Computed values

GGA-PBEsol run on HfTiSi4C6 (Cm) finished: electron effective mass = 0.35 electron masses
PBEsol+D3(BJ) run on Cd2Hg4Se3S3 (P1), +2% biaxial strain in the (010) plane finished: theoretical band gap = 0.0 eV
vdW-DF run on Cd3Zn2Te4Se (Cm), at 6 GPa finished: hole mass (harmonic mean over directions) = 0.213 m_e
HSE run on CaF2-type PtAl₂, ε_[111] = +2%, uniaxial finished: volume = 17 Å³ per atom; vs expt.: unstrained PtAl2 (Fm-3m): volume = 17.20 Å³/atom (diffraction)
r²SCAN run on orthorhombic cesium silver gold bromide (Cs₈AgAuBr₆) (Immm, orthorhombic) finished: theoretical smallest direct gap = 2.563 eV
MACE-MPA-0 (machine-learned potential) run on FePd2Al3 (P4/mmm) finished: formation energy = -0.7 eV per atom
BEEF-vdW run on trigonal intermetallic Li₇Pt₂ (P3̄1m, trigonal) finished: formation energy = -0.3 eV per atom
HSE06+BSE run on Na2O (Pnma) finished: reflectance at 589 nm = 12.20 %, refractive index at 589 nm = 2.074